DFT results

Ir4FeY2P3 in No. 21, ruthenium substituting for iridium (RuIr) (site 2 of 3), substitution level 1/12
functional: MACE-MPA-0 (machine-learned potential)
ΔE_sub: -0.31 eV

CaSrI4 in No. 10, tellurium substituting for iodine (TeI) (next to 1 Ca and 2 Sr), substitution level 1/16
functional: r2SCAN+D3(BJ)
total magnetization of the cell: 1 μ_B
maximum local spin moment: 0.613 μ_B

ZnZr2ScN in No. 123, neutral zirconium monovacancy (VZr), 30-atom simulation cell
functional: r2SCAN meta-GGA
average outward breathing displacement of the defect's nearest neighbours: 0.013 Å
largest displacement magnitude among host-lattice atoms: 0.258 Å

SnCd2GeAs4 in No. 121, neutral tin monovacancy (VSn), 32-atom simulation cell
functional: HSE06 hybrid DFT
DOS within ~0.4 eV of EF: 0.312 states/eV per atom

ZrHf3TaCo in Imm2
functional: DFT (PBEsol)
avg. distance from Ta to its 12 NNs: 2.995 Å

HfO2 in No. 125
functional: B3PW91
calculated bandgap: 6.10 eV
experiment: HfO2 (phase not stated): band gap 6.0 eV

β-TaNO
functional: HSE06 hybrid DFT
calculated bandgap: 3.13 eV
experiment: band gap 2.5 eV

GaReSi(110) in No. 129, 6.7 Å thin film
functional: HSEsol
calculated bandgap: 0.00 eV

Zr5CaN6 in No. 12
functional: BEEF-vdW
remark: doubtful: it includes the strain energy of another functional's geometry
E_form: -1.63 eV per atom

Al3Ga2N5 in No. 139
functional: DFT-LDA
cell volume per atom: 8.6 Å3/atom

Pd4Si, (101) film, about 9 Å thick, with Au for the outermost Pd
functional: r2SCAN meta-GGA
work function: 4.88 eV

SnNb6S8 in No. 147
functional: PBEsol+DMFT
maximum PM-phase persistent d-shell moment: 0.000 μ_B
maximum instantaneous local moment of a d shell: 1.648 μ_B

TaLa2NaO6 in No. 146
functional: HISS
calculated largest gap near EF: 6.749 eV
calculated electronic gap between occupied and empty levels: 6.749 eV

BiMgCa in No. 139
functional: PET-OMat-S (machine-learned potential)
cell volume per atom: 28.7 Å3/atom

Pt4La3Ge2Si2 in No. 71, neutral lanthanum self-interstitial (La_i), 33-atom host supercell, chemical potentials taken from the elemental phases
functional: PET-OMat-S (machine-learned potential)
defect formation energy: 2.85 eV

Hf2Y4As5P in No. 8
functional: r2SCAN meta-GGA
DOS within ~0.4 eV of EF: 0.265 states/eV per atom

Ir2CaSrSi2 in No. 99
functional: optB88-vdW
DOS within ~0.4 eV of EF: 0.473 states/eV per atom

MoNb6TaC4 in No. 156, neutral niobium antisite on the molybdenum site (NbMo), 48-atom simulation cell
functional: r2SCAN meta-GGA
average outward breathing displacement of the defect's nearest neighbours: 0.021 Å
largest displacement magnitude among host-lattice atoms: 0.028 Å

Ir4La8Ba in No. 2, neutral nitrogen interstitial defect (N_i), 26-atom simulation cell
functional: DFT (PBEsol)
DOS within ~0.4 eV of EF: 0.818 states/eV per atom

AuHfN(11-20) in No. 166, 10.5 Å thin film
functional: SevenNet-l3i5 (machine-learned potential)
surface energy σ: 1.12 J m-2

VCl3 in P-31m, neutral Cu interstitial, 24-atom cell
functional: B3LYP
remark: doubtful
calculated largest gap near EF: 1.499 eV
experiment: VCl3 (R-3): band gap 2.08 eV (film, 1 layer, 4.3 K, scanning tunnelling spectroscopy)

Nb3TiC2N2 in No. 139
functional: HSE06 hybrid DFT
DOS within ~0.4 eV of EF: 0.340 states/eV per atom

MoPt3Ni3 in P63/m
functional: r2SCAN meta-GGA
cell volume per atom: 13.3 Å3/atom

PdSr2Ge2 in No. 12, neutral strontium monovacancy (VSr) (11-fold site), 30-atom simulation cell
functional: HSE06 hybrid DFT
DOS within ~0.4 eV of EF: 0.421 states/eV per atom

chalcopyrite AlCuSe2, tantalum substituting for copper (TaCu), substitution level 1/8
functional: DFT (PBEsol)
total magnetization of the cell: 3.926 μ_B
maximum local spin moment: 1.600 μ_B

SnAgSc in No. 187
functional: WC
DOS within ~0.2 eV of EF: 0.572 states/eV per atom
average Fermi velocity: 4.605 10⁵ m/s

CoPSe in No. 29
functional: DFT (PBEsol)
E_form: -0.57 eV per atom

AgMgRbTe2, (100)-oriented film, about 9 Å thick, with sulfur in place of the outermost tellurium
functional: HSE06 hybrid DFT
valence band maximum below the vacuum level: 4.39 eV

Zn2MgTe3 in No. 4, aluminum substituting for zinc (AlZn) (site 1 of 2), substitution level 1/8
functional: DFT-LDA
remark: doubtful: it includes the strain energy of another functional's geometry
ΔE_sub: 0.95 eV

La2YScO6 in R3, Sr substituting for La (site 2 of 2), 1 in 6
functional: DFT (PBEsol)
ΔE_sub: 3.47 eV

AlY8 in No. 139
functional: rMS-RPBEl
DOS within ~0.2 eV of EF: 1.679 states/eV per atom

MnYSi in No. 62
functional: MGGAC
DOS within ~0.4 eV of EF: 0.636 states/eV per atom
maximum local spin moment: 3.877 μ_B